First-principles data

Crystal; Symmetry; Case; Method; Remark; Result; lab value
Ruddlesden-Popper dicalcium manganate; I4_1/acd, No. 142; -; r2SCAN+U; -; heat of formation -2.78 eV per atom; -
NiMn(BO3)2; R-3; (10-17) surface; r2SCAN+U; may be polar; E_surf 1.25 J/m2; -
monoclinic Ge1 Na1 Nb1 O5; Cc, No. 9; -; HSE06 hybrid DFT; -; "theoretical smallest direct gap 4.74 eV; theoretical band gap with SOC 4.73 eV"; -
orthorhombic Bi12 O26 Se2 Te5 Y2; Fmm2, No. 42; (100) surface; r2SCAN+rVV10; -; E_surf 0.25 J/m2; -
cubic Ba4 Ca1 Nb2 O12 Ti1; Fd-3m, No. 227; -; HSE06 hybrid DFT; -; theoretical band gap E_g 3.91 eV; -
monoclinic antimony telluride iodide; C2/m, No. 12; -; r2SCAN+rVV10; -; atomic volume 35.7 A^3/atom; volume = 34.63 Å³/atom (diffraction)
rock-salt strontium monotelluride; Fm-3m, No. 225; -; r2SCAN+rVV10; -; heat of formation -2.04 eV per atom; -
Ge6Sb3As; Pm; -; r2SCAN+rVV10; -; "density 5.45 g/cm3; E_hull (compound itself excluded from the hull) 69 meV atom⁻¹; atomization energy per atom 3.52 eV per atom"; -
NaSnP; P63mc; -; r2SCAN+rVV10; -; "density 3.80 g/cm3; E_hull (compound itself excluded from the hull) -40 meV atom⁻¹; atomization energy per atom 3.11 eV per atom"; -
orthorhombic O4 Si1 V2; Pmma, No. 51; -; r2SCAN+U; -; atomic volume 10.1 A^3/atom; -
tetragonal Au1 Cd1 Pd2; P4/mmm, No. 123; -; DFT (PBEsol); -; electrical resistivity at 300 K 2.7 uOhm cm; -
orthorhombic Hf1 K1 Li1 O3; Cmcm, No. 63; -; r2SCANh; -; "clamped-ion dielectric permittivity ε(∞) 2.98; frequency of the lowest-lying optic mode at the zone centre 55 cm-1; maximum phonon frequency ω_max at Γ (with NAC) 796 cm-1"; -
orthorhombic Ga1 In3 Se3; Pnnm, No. 58; -; r2SCAN meta-GGA; -; net spin moment 0.00 μB/atom; -
trigonal Ca6 Ge1 S12 Sn2 Sr3; P3m1, No. 156; -; r2SCAN+rVV10; -; heat of formation -1.96 eV per atom; -
tetragonal Ni1 Pb1 Ti1; P-4m2, No. 115; -; DFT (PBEsol); -; net spin moment 0.00 μB/atom; -
monoclinic Ag1 Mo9 Na1 Se11 Tl2; Cc, No. 9; temperature: 300; r2SCAN meta-GGA; -; "r2SCAN-BTE phonon thermal conductivity at 300 K, maximised over all directions 0.33 W/mK; average LTC at 300 K excluding isotope scattering, from r2SCAN Boltzmann transport calculations 0.30 W/mK; τ_4ph⁻¹/τ_tot⁻¹ for heat-carrying modes (r2SCAN-BTE, T = 300 K) 19.7 %; phonon mean free path at which the normalized cumulative κ_L reaches 0.5 (BTE with r2SCAN, T = 300 K) 2.3 nm; r2SCAN-BTE κ_l ∥ a at 300 K 0.28 W/mK; lattice contribution to the thermal conductivity along b at 300 K (Boltzmann transport, r2SCAN meta-GGA) 0.27 W/mK"; -
tetragonal Ga1 O6 Pb1 Sb1; P4_2nm, No. 102; temperature: 300, bands: hse06, carriers: electrons, doping: 19; strained cells' stresses (r2SCAN); -; P-wave modulus (AMSET input) 302 GPa; -
monoclinic zirconium(IV) oxide; P2_1/c, No. 14; -; HSE06 hybrid DFT; -; theoretical smallest direct gap 5.28 eV; smallest direct gap = 5.3 eV (monoclinic, electron energy loss spectroscopy)
cubic Ag4 Ca1 Na1; F-43m, No. 216; -; r2SCAN meta-GGA; -; electrical resistivity at 300 K 9.7 uOhm cm; -
Nb6RhAl; Pm-3; -; r2SCAN meta-GGA; -; net spin moment 0.00 μB/atom; -
monoclinic Ge1 Li1 Mg1 N5 Si2; P2_1, No. 4; -; r2SCAN meta-GGA; -; clamped-ion permittivity ε_∞ computed with the r2SCAN functional 4.34; -
monoclinic sodium pentazolate; C2/c, No. 15; -; HSE06 hybrid DFT; -; theoretical band gap E_g 7.40 eV; -
tetragonal Ba3 Mo1 N4; P-42_1c, No. 114; (101) surface; r2SCAN meta-GGA; -; E_surf 0.52 J/m2; -
triclinic O5 Sb1 Ta1; P-1, No. 2; -; DD-r2SCANH with spin-orbit coupling; -; DD-r²SCANH direct–fundamental gap difference E_g,dir − E_g 0.16 eV; -
monoclinic Al1 As2 K1 Mg1; P2/m, No. 10; temperature: 300; r2SCAN meta-GGA; -; "r2SCAN-BTE phonon thermal conductivity at 300 K, maximised over all directions 6.92 W/mK; average LTC at 300 K excluding isotope scattering, from r2SCAN Boltzmann transport calculations 4.75 W/mK; τ_4ph⁻¹/τ_tot⁻¹ for heat-carrying modes (r2SCAN-BTE, T = 300 K) 11.0 %; phonon mean free path at which the normalized cumulative κ_L reaches 0.5 (BTE with r2SCAN, T = 300 K) 27.9 nm; r2SCAN-BTE κ_l ∥ a at 300 K 5.16 W/mK; lattice contribution to the thermal conductivity along b at 300 K (Boltzmann transport, r2SCAN meta-GGA) 6.92 W/mK"; -
trigonal barium metaphosphate; P-31m, No. 162; -; r2SCAN meta-GGA; -; net spin moment 0.00 μB/atom; -
tetragonal O12 Rb4 Si5; P4_2/n, No. 86; -; r2SCAN meta-GGA; -; "density 3.19 g/cm3; E_hull (compound itself excluded from the hull) -3 meV atom⁻¹; atomization energy per atom 5.66 eV per atom"; -
pyrochlore Y2Pt2O7; -; -; r2SCAN meta-GGA; -; "shear modulus G 103 GPa; E 266 GPa"; -
rock-salt stannous selenide; Fm-3m, No. 225; -; r2SCAN+rVV10; -; "density 6.12 g/cm3; total density of states (TDOS) at E_F 0.013 per eV per atom"; SnSe (orthorhombic, Pnma): density = 6.18 g/cm³
LaAgTi2O6; R32; -; r2SCANh, of the electrons alone, at long wavelengths; -; "birefringence δ 0.028; index of refraction (n) 2.455"; -
stannite-type Cu2HgSiTe4; -; -; perturbation theory (r2SCAN); -; high-frequency dielectric constant ε_∞ used in the AMSET calculation 13.6; -
tetragonal Bi2 La2 O10 Th5; I4/mmm, No. 139; temperature: 300; Boltzmann equation in r2SCAN; -; "orientation-averaged phonon thermal conductivity at 300 K from r²SCAN Boltzmann transport calculations 6.16 W/mK; mean fractional phonon linewidth ⟨Γ/ω⟩ at T = 300 K from r²SCAN 2.0 %; relative coherence contribution to the lattice thermal conductivity at 300 K (BTE, r2SCAN) 4.37 %"; -